{"compound": "Be2MgN2", "space_group": "No. 164", "system": "neutral Mg-site vacancy, 45-atom cell, chemical potentials of the pure elements", "method": "PBEsol", "defect formation enthalpy ΔHf [eV]": 5.06}
{"compound": "CuLiMgSSiTe3", "space_group": "No. 1", "method": "BEEF-vdW", "remark": "doubtful", "direction-averaged hole mass mh (harmonic mean) [m_e]": 0.487}
{"compound": "Ge2Nb2Ti", "space_group": "No. 127", "system": "neutral Ti-site vacancy, 30-atom cell, chemical potentials of the pure elements", "method": "MS-PBEl", "remark": "doubtful: it includes the strain energy of another functional's geometry", "defect formation enthalpy ΔHf [eV]": 3.15}
{"compound": "Sr2InNbO6", "space_group": "P21/c", "method": "HSE06", "shortest interatomic distance [Å]": 1.978}
{"compound": "ordered Sr0.5Ca0.5CuAs", "space_group": "No. 164", "method": "PBEsol", "enthalpy of formation [eV/atom]": -0.82}
{"compound": "BaCuNiO5Y", "space_group": "No. 99", "system": "Ag at the Cu position, sublattice concentration 1/4", "method": "HSE06", "mean density of states in a window of roughly ±0.4 eV centred on EF [states/eV per atom]": 0.146, "near-EF spin polarization [%]": 56.66, "net spin magnetization integrated over the cell [μ_B]": 3.257, "maximum local spin moment [μ_B]": 1.394}
{"compound": "HfTiMo2N2", "space_group": "Pm", "system": "neutral Ti-on-Hf antisite, 24-atom cell, from the pure elements", "method": "PBEsol", "defect formation enthalpy ΔHf [eV]": -0.28}
{"compound": "HfZr3Ni6", "space_group": "Cm", "method": "N12", "atomic volume [Å^3/atom]": 14.9}
{"compound": "NaPZn", "space_group": "No. 194", "system": "Li at the Zn position, sublattice concentration 1/8", "method": "PBEsol", "energy of substitution [eV]": 0.40}
{"compound": "gamma-Si3N4", "space_group": "Fd-3m", "method": "AM05", "atomic volume [Å^3/atom]": 8.3, "observed": "Si3N4 (P63/m): volume = 10.39 Å³/atom (150 K, diffraction)"}
{"compound": "GaHfRh2", "space_group": "No. 123", "system": "neutral Hf antisite on the Rh site, cell size N_atoms = 32", "method": "PBEsol", "mean density of states in a window of roughly ±0.4 eV centred on EF [states/eV per atom]": 0.477}
{"compound": "O12V5", "space_group": "No. 1", "method": "HSEsol", "remark": "doubtful", "calculated widest band gap in the vicinity of the Fermi level [eV]": 1.919}
{"compound": "Hf3S3Se7Ta2", "space_group": "No. 156", "system": "I at the Se position (site 4 of 7), sublattice concentration 1/21", "method": "r2SCAN+D3(BJ)", "cell parameter a [Å]": 3.610, "lattice parameter c [Å]": 30.86, "average of the 3 shortest interatomic distances from the doping site [Å]": 2.931, "relative change in mean atomic volume [%]": 0.872}
{"compound": "MnN3SrZr", "system": "slab cut parallel to the (110) plane, about 9 Å thick, orientation given in the ordered crystal's axes, with lead in place of the outermost strontium", "method": "HISS", "calculated band gap Eg [eV]": 1.34}
{"compound": "perovskite calcium metaplumbate", "method": "HISS", "calculated band gap Eg [eV]": 2.20}
{"compound": "BaPd2Sb2", "space_group": "No. 129", "method": "r2SCAN", "cell parameter a [Å]": 4.773, "lattice parameter c [Å]": 10.78, "density ρ [g/cm³]": 8.030, "average distance from each atom to its closest neighbor [Å]": 2.893, "shortest interatomic distance [Å]": 2.726}